Calculated properties

orthorhombic Hf3VO8 (Cmmm, orthorhombic)
functional: DFT (PBEsol)
largest single-site spin moment (m_max): 1.058 Bohr magnetons

monoclinic CsCrP2Se7 (C2, monoclinic)
functional: HSEsol
largest single-site spin moment (m_max): 3.097 Bohr magnetons

orthorhombic FeSbO4 (F222, orthorhombic), under biaxial strain of +2.4% in the (100) plane
functional: DFT (r2SCAN)
largest single-site spin moment (m_max): 3.848 Bohr magnetons
strain-induced change in total energy: 14.35 meV/atom
mean biaxial stress (tension positive): 7.419 GPa

NiPbO3 (R3c)
functional: DFT (r2SCAN)
largest single-site spin moment (m_max): 1.610 Bohr magnetons

SrRuO3 (Pm-3m), on the lattice of SrHfO3
functional: DFT (PBE)
remark: doubtful
largest single-site spin moment (m_max): 1.634 Bohr magnetons
experiment: unstrained SrRuO3 (Pnma): ordered moment = 1.4 μB (for Ru, neutron powder diffraction)

orthorhombic BaNb5VO16 (Amm2, orthorhombic)
functional: DFT (r2SCAN)
largest single-site spin moment (m_max): 0.000 Bohr magnetons

Ni-diopside (CaNiSi2O6), uniaxially strained by +2% along [001], zero transverse strain
functional: DFT (r2SCAN)
largest single-site spin moment (m_max): 1.717 Bohr magnetons

rhombohedral MgNiTi2O6 (R3, rhombohedral), under biaxial strain of +2% in the (0001) plane
functional: PBEsol+U
largest single-site spin moment (m_max): 1.747 Bohr magnetons

monoclinic K2Fe3SnF12 (C2/m, monoclinic)
functional: DFT (r2SCAN)
largest single-site spin moment (m_max): 3.710 Bohr magnetons

monoclinic Gd2Cu9Mn3P7 (Pm, monoclinic)
functional: PBE+U
largest single-site spin moment (m_max): 6.880 Bohr magnetons

A-type Nd2O3
functional: DFT (PBEsol)
largest single-site spin moment (m_max): 2.827 Bohr magnetons
experiment: ordered moment = 1.87 μB (trigonal A-type, ceramic, for Nd, 0.28 K, neutron powder diffraction)

yavapaiite-type BaMoP2O8, +2% [001] uniaxial strain
functional: DFT (LDA)
largest single-site spin moment (m_max): 1.550 Bohr magnetons
experiment: BaMoP2O8 (C2/m): ordered moment = 1.42 μB (for Mo, with a calculated covalent form factor, at 1.5 K, by neutron diffraction, on a powder)

VBrCl (Cm), +1% uniaxial strain along [100], other dimensions held
functional: optB88-vdW
largest single-site spin moment (m_max): 2.738 Bohr magnetons

Cu2Sc3GaO8 (R-3m)
functional: WC
largest single-site spin moment (m_max): 0.545 Bohr magnetons

orthorhombic EuRhGaAl3 (Pmma, orthorhombic)
functional: PBE+U
largest single-site spin moment (m_max): 6.710 Bohr magnetons

orthorhombic YLu2Fe3O9 (Cmc21, orthorhombic)
functional: DFT (r2SCAN)
largest single-site spin moment (m_max): 4.050 Bohr magnetons

AlFeP2S6, sheet
functional: DFT (r2SCAN)
largest single-site spin moment (m_max): 2.807 Bohr magnetons

Mg2Mn9GaO16 (R3m)
functional: PBE+U
largest single-site spin moment (m_max): 4.560 Bohr magnetons

tetragonal Gd2O2Te (I4/mmm, tetragonal)
functional: PBE0
largest single-site spin moment (m_max): 6.852 Bohr magnetons

Cd3MgCu2O6 (P31m)
functional: hybrid DFT (HSE06)
largest single-site spin moment (m_max): 0.767 Bohr magnetons

Re2S4Cl5 (P1)
functional: HSE06@PBE
largest single-site spin moment (m_max): 0.722 Bohr magnetons

hexagonal perovskite RbNiCl3
functional: rev-vdW-DF2+U
largest single-site spin moment (m_max): 1.717 Bohr magnetons
experiment: ordered moment = 1.5 μB (hexagonal, for Ni, 4.2 K)

Ba2Mn2VF12 (P-1)
functional: DFT (r2SCAN)
largest single-site spin moment (m_max): 4.490 Bohr magnetons

tetragonal NaFeHf2O6 (I-42m, tetragonal)
functional: DFT (PBEsol)
remark: not the ground state
largest single-site spin moment (m_max): 3.908 Bohr magnetons